First-principles data

Within r2SCAN, cubic InNiCoMn [F4̄3m, No. 216] (remark: without LO-TO splitting) is found to have a highest optical phonon frequency at Γ of 242 cm⁻¹.
Within PBEsol, hexagonal CoMoP [P6̄2m, No. 189] is found to have a lowest zone-center optical phonon frequency (negative if imaginary) of 176.1 cm⁻¹, a phonon resistivity ρ_ph perpendicular to c at T = 300 K of 55.26 μΩ cm, a phonon-limited resistivity along the c axis at 300 K of 67.64 μΩ cm, a dimensionless electron–phonon coupling λ_el-ph of 0.302 and an electronic mean free path at T = 300 K of 3.191 nm.
Within PBEsol, tetragonal BeCa₂N₂ [I4/mmm, No. 139] (on the lattice of Sr2BeN2) (remark: without LO-TO splitting) is found to have a highest optical phonon frequency at Γ of 1080 cm⁻¹.
Sc3InAl2N6 [P-3m1] was studied in r2SCAN, where its average electron effective mass equals 0.50 m0.
orthorhombic TiLiNO [Pmmn, No. 59] was studied in r2SCAN, where its lowest zone-center optical phonon frequency (negative if imaginary) equals 99.99 cm⁻¹, its direction-averaged optical dielectric constant equals 7.883 and its orientationally averaged refractive index in the long-wavelength limit equals 2.808.
Within PET-MAD-S 1.6 (machine-learned potential), tetragonal Pt₃LaP [P4mm, No. 99] is found to have a heat of formation of -1.2 eV per atom.
rhombohedral MgGeSe₃ [R3̄, No. 148] was studied in HSE06, where its heat of formation equals -0.6 eV per atom.
Within optB88-vdW, tetragonal Au₅PtY₄Ca₂ [I4/mmm, No. 139] (remark: doubtful: it includes the strain energy of another functional's geometry) is found to have a heat of formation of -1.0 eV per atom.
trigonal SnSi₇ [P3m1, No. 156] was studied in LDA, where its DOS within ~0.2 eV of E_F equals 0.113 states/eV per atom.
tetragonal Ni₃Zr₅ [P4/mmm, No. 123] was studied in HSE06, where its lowest zone-center optical phonon frequency (negative if imaginary) equals 23.97 cm⁻¹.
delafossite AgInO2 [R-3m] (+1.6% biaxial strain in the (11-20) plane) was studied in PBEsol, where its c-axis length equals 19.12 angstrom, its volumetric mass density equals 7.098 g/cm3, its mean distance to the closest neighbouring atom equals 2.112 angstrom, its minimum first-shell distance around Ag equals 2.088 angstrom, its maximum first-shell Ag–neighbour separation r_max equals 2.088 angstrom and its out-of-plane strain normal to (112̄0) equals -1.424 %. Measurements on unstrained AgInO2 (R-3m) find a = 3.277, c = 18.878 Å (diffraction).
Within LDA, tetragonal SiC [P4₂/mnm, No. 136] is found to have a calculated E_g^dir of 2.764 eV. As measured, SiC (3C, F-43m) has a smallest direct gap of 6.0 eV (298 K).
Within r2SCAN, rhombohedral AlB [R3̄m, No. 166] is found to have a volumetric mass density of 2.975 g/cm3, a mean distance to the closest neighbouring atom of 2.049 angstrom, a lattice constant a of 2.991 angstrom, a c-axis length of 16.34 angstrom and an avg. NN distance at the Al site (6 neighbors) of 2.390 angstrom.
Heusler Ru₂VSi (at 2.5 GPa) was studied in LDA (remark: not the ground state; without LO-TO splitting), where its highest optical phonon frequency at Γ equals 315 cm⁻¹.
Within PET-OMAD-S (machine-learned potential), trigonal GaCdRbBr₆ [P312, No. 149] is found to have a stiffness matrix element C44 of 5.78 GPa, a Hill-averaged Poisson ratio of 0.326, a longitudinal sound velocity v_l (polycrystalline) of 2.449 km s⁻¹, a v_t (polycrystal) of 1.245 km s⁻¹ and a Debye temperature from elastic constants of 127.6 K.
FrAgF5 [C2/m] (+2% biaxial strain in the (010) plane) was studied in HISS, where its volume equals 20 Å³/atom.
Within r2SCAN, rhombohedral SnPd₂Ca [R3̄m, No. 166] is found to have a lattice constant a of 4.598 angstrom, a c-axis length of 13.99 angstrom, a volumetric mass density of 7.227 g/cm3, a mean distance to the closest neighbouring atom of 2.755 angstrom, a minimum first-shell distance around Sn of 2.712 angstrom and a maximum first-shell Sn–neighbour separation r_max of 2.712 angstrom.
pyrochlore Ti₂Lu₂O₇ (+1% biaxial strain in the (001) plane) was studied in r²SCAN+D3(BJ)-ATM, where its volume equals 11 Å³/atom.
Within RPA@r²SCAN, rhombohedral AlV₂C [R3m, No. 160] is found to have a relative energy vs. the P63/mmc polymorph of 17.86 meV atom⁻¹.
Within HISS, OsB [Immm] is found to have a DOS within ~0.2 eV of E_F of 0.164 states/eV per atom and a mean magnitude of the group velocity on the Fermi surface of 10.47 10⁵ m/s.
Within HSE06, orthorhombic Mg₂PSb₃ [Cmc2₁, No. 36] is found to have a calculated E_g^dir of 0.911 eV and a hole effective mass m_h* harmonically averaged over directions of 0.187 m0.
orthorhombic Ga₂O₃ [Pbcn, No. 60] (-1% biaxial strain in the (100) plane) was studied in PBEsol, where its calculated energy band gap equals 2.5 eV. Experimentally, unstrained Ga2O3 (C2/m) has a band gap of 4.7 eV (approximate value).
rhombohedral Mo₂Ti₃ [R3̄m, No. 166] was studied in vdW-DF3-opt2, where its volume equals 16 Å³/atom.
Within r²SCAN-L, trigonal Ga₆N₂P₃As [P3m1, No. 156] (+3% biaxial strain in the (0001) plane, other dimensions held) is found to have a DOS within ~0.4 eV of E_F of 0.057 states/eV per atom, an energy difference ΔE with respect to the unstrained lattice of 22.47 meV atom⁻¹ and a mean in-plane stress (negative in compression) of 5.860 GPa.